Simulation summary

compound  space group  case  experiment  functional  result
TaTl₃Se₄  I4̄3m, no. 217  -  -  r²SCAN+rVV10, without spin-orbit coupling, over all directions  average electron effective mass 0.80 mₑ
YCe₆O₁₂  R3̄, no. 148  neutral Ce vacancy (VCe)  -  r2SCAN  total magnetic moment difference (cell with one vacancy minus perfect cell) -4 Bohr magnetons
LiMgAlSe3  Cm  (010) surface  -  r2SCAN  ionization energy 6.3 eV
BaSb₂Se₄  P2₁/c, no. 14  -  -  HSE06  calculated smallest direct band-gap energy Eg,dir 1.86 eV; calculated band gap with SOC 1.57 eV
Rh₂Pt₃Se₁₀  C2/m, no. 12  -  -  r²SCAN+rVV10  magnetic moment 0.0 μB/atom
wurtz-stannite HgCu₂SiS₄  -  Pd incorporated on the Cu sublattice (PdCu)  -  the study of a defect (r²SCAN, along one configuration coordinate)  defect emission linewidth (FWHM) at room temperature 0.23 eV; total Huang-Rhys (HR) factor of the defect centre 7.0
CdSb₄Te₇  P3̄m1, no. 164  (0001) slab  -  r²SCAN+rVV10  γ_surf 0.2 J/m2
Zn₂Mo₃C  P4₁32, no. 213  -  -  r2SCAN  formation energy from the elements -0.1 eV per atom
AuRuSc₂  Fm3̄m, no. 225  (111) slab  -  r²SCAN+rVV10  WF 3.6 eV
HgMg₂S₃  Cmc2₁, no. 36  (110) slab  -  r2SCAN  ionization energy 6.6 eV
In6SnBr8  R-3  (10-10) surface  -  r²SCAN+rVV10  γ_surf 0.2 J/m2
RhSr₄  Cmce, no. 64  -  -  r2SCAN  compression modulus 16 GPa
NbZrSrBaO₆  P4mm, no. 99  -  -  r2SCAN  formation energy from the elements -3.3 eV per atom
WSr₂O₅  Pnma, no. 62  -  WSr2O5 (Pna21): band gap 4.0 eV (powder, UV-vis diffuse reflectance)  HSE06  calculated smallest direct band-gap energy Eg,dir 4.38 eV
Zr₈Mg  Cmcm, no. 63  -  -  PBEsol  magnetic moment 0.0 μB/atom
Bi₂Pb₄Se₇  R3̄m, no. 166  -  -  HSE06  calculated bandgap 0.8 eV
Ga₄GeSb₂Te  I4̄2m, no. 121  (102) slab  -  the study of adsorption in HSE06 (starting from r²SCAN's structures)  energy of adsorption of CO from the Heyd–Scuseria–Ernzerhof (HSE06) functional -0.22 eV
GaV₄C₃  P6₃/mmc, no. 194  -  -  LDA  compression modulus 256 GPa
Pr₃GeCl₃  I4₁32, no. 214  -  -  r²SCAN+rVV10  formation energy from the elements -2.0 eV per atom
B3 BeTe  -  (110) slab  -  band alignment in G0W0 (on r²SCAN's bands)  G₀W₀ ionisation potential (IP) 6.40 eV; EA (G0W0, most stable surface) 3.16 eV
BiLuO₃  R3c, no. 161  -  -  r2SCAN  elastic shear modulus 31 GPa; Young's modulus 79 GPa
antiperovskite InTi₃C  -  (111) slab  -  r2SCAN  WF 4.7 eV
double perovskite Ca₂NaIO₆  -  -  -  G₀W₀@r²SCAN  calculated fundamental band gap from G₀W₀ 5.95 eV
Ga₂Fe₃Mn₃  P4̄m2, no. 115  (112) slab  -  r2SCAN  γ_surf 1.7 J/m2